First-principles data

Crystal, Space group, Case, Method, Remark, Result, observed
ScVO4, "P2/c, #13", -, DFT (PBEsol), -, static ε_r 38.0, -
BeAg2TiO4, "I-42m, #121", -, r2SCAN meta-GGA, -, volume 12.0 A^3/atom, -
Pb5Sn3, "R3m, #160", -, HSE06 hybrid DFT, -, lowest zone-center optical phonon frequency (negative if imaginary) 18.49 1/cm, -
GdFe2Si2, "I4/mmm, #139", keeping the LaFe2Si2 lattice, r2SCAN meta-GGA, doubtful, lowest zone-center optical phonon frequency (negative if imaginary) 115.1 1/cm, -
CaZn2GaAl, "Imm2, #44", keeping the LaZn2GaAl lattice, r2SCAN meta-GGA, -, D(E) averaged from about 0.2 eV below to about 0.2 eV above E_F 0.300 states/eV per atom; direction-averaged Drude plasma frequency 5.990 eV; directionally averaged resistivity–mean free path product 13.35 10⁻¹⁶ Ω m², -
InSbO3, "R3m, #160", -, r2SCAN+rVV10, -, calculated E_g^dir 4.097 eV, -
WTe2, "P-6m2, #187", -, r2SCAN+rVV10, without LO-TO splitting, highest phonon wavenumber at q = 0 (without LO–TO splitting) 247 1/cm, -
Al2NP, "Pmm2, #25", -, optB86b-vdW, -, formation enthalpy -0.89 eV per atom, -
TiV2SiC4, "P3m1, #156", keeping the TiMo2SiC4 lattice, r2SCAN meta-GGA, -, D(E) averaged from about 0.2 eV below to about 0.2 eV above E_F 0.451 states/eV per atom, -
Mg5InGa, "P4/mmm, #123", -, r2SCAN meta-GGA, "doubtful: the k-mesh, or the interpolation on it, may be too coarse", D(E) averaged from about 0.2 eV below to about 0.2 eV above E_F 0.292 states/eV per atom, -
beta-BeO, -, -, GW (G0W0 from r2SCAN), -, photon energy at which the absorption coefficient reaches 10 μm⁻¹ 10.72 eV; R(589 nm) 5.316 %; index of refraction at 589 nm 1.599; extinction coefficient k at 589 nm 0.000; index of refraction at 193 nm 1.675; extinction coefficient k at 193 nm 0.000, "BeO (hexagonal, P63mc): refractive index 1.72 (at 589 nm)"
Ti2NSb, "R3m, #160", -, MACE-MPA-0 (machine-learned potential), -, B_0 159 GPa, -
BaZn2GaSn, I4mm, -, HSE06 hybrid DFT, -, formation enthalpy -0.42 eV per atom, -
B2 VRu, -, (110) plane strained biaxially by +2%, DFT (PBEsol), -, volume 13.4 A^3/atom, unstrained VRu (Pm-3m): volume 13.50 Å³/atom (diffraction)
Zr2Ti3Ir, "R-3m, #166", -, SevenNet-0 (machine-learned potential), -, volume 18.6 A^3/atom, -
SrCaZn2Cl8, "I-4, #82", -, optB86b-vdW, -, calculated band gap E_g 4.38 eV, -
SrMn2P2, "P-3m1, #164", -, HISS, doubtful: it relaxed to a cell whose proportions differ from the given one's by over 8%, maximum local spin moment 4.592 μ_B, -
ZnCdH2O2F2, Pm, -, DFT (PBEsol), -, electron band mass 0.36 m₀, -
L21 MnPd2In, -, under 10 GPa pressure, DFT-LDA, -, D(E) averaged from about 0.2 eV below to about 0.2 eV above E_F 0.482 states/eV per atom; average Fermi velocity 6.322 10⁵ m/s; spin polarization P close to the Fermi level -25.51 %; maximum local spin moment 3.687 μ_B, "MnPd2In (cubic, Fm-3m) at ambient pressure: ordered moment 4.3 μB (for Mn, 4.2 K)"
Mg2MoWSe8, C2, -, r2SCAN+rVV10, doubtful: the gap is so narrow that the bands may be crossed or inverted, calculated band gap E_g 0.11 eV, -
MgAs2, "I4122, #98", -, B1WC, -, calculated band gap E_g 1.53 eV, -
B3N2P, "Imm2, #44", (100) plane strained biaxially by -1%, HSE06 hybrid DFT, -, calculated E_g^dir 1.733 eV, -
La3YBi4, "Cmmm, #65", -, HSE06 hybrid DFT, -, formation enthalpy -1.26 eV per atom, -
RuNiAl2, "Fm-3m, #225", -, PET-OMat-S (machine-learned potential), -, G_Hill 83.99 GPa; Young's modulus E in the Hill approximation 217.9 GPa; elastic stiffness c11 251.1 GPa; elastic stiffness c12 143.1 GPa; elastic stiffness c44 113.0 GPa; Poisson's ratio (Voigt–Reuss–Hill average) 0.297, -
Sr4Ir4CdInSi2, "I4mm, #107", -, DFT (PBEsol), -, volume 23.7 A^3/atom, -
NaCa4B3N6, "Im-3m, #229", -, PET-OMat-S (machine-learned potential), -, volume 13.8 A^3/atom, -
Hf4O2AsTe, "P-6m2, #187", -, SevenNet-l3i5 (machine-learned potential), doubtful: it relaxed to a cell whose proportions differ from the given one's by over 8%, volume 16.2 A^3/atom, -
La2Au, "P-3m1, #164", keeping the La2Ir lattice, DFT (PBEsol), doubtful, average Fermi velocity 2.515 10⁵ m/s; intraband plasma energy for polarisation parallel to the basal plane 3.620 eV; directionally averaged resistivity–mean free path product 13.85 10⁻¹⁶ Ω m², -
Hf4PdHg, "P4/mmm, #123", -, BLYP, -, volume 21.6 A^3/atom, -
AgAsO3, "C2/m, #12", -, SevenNet-0 (machine-learned potential), -, volume 12.8 A^3/atom, AgAsO3 (Pca21): volume 13.57 Å³/atom (diffraction)
Ca2GeI6, R-3m, on the lattice of Sr2GeI6, HSE06+D3(BJ), -, lowest zone-center optical phonon frequency (negative if imaginary) -28.72 1/cm, -
Zr3Hf2NbN6, P3m1, -, r2SCAN meta-GGA, -, formation enthalpy -1.79 eV per atom, -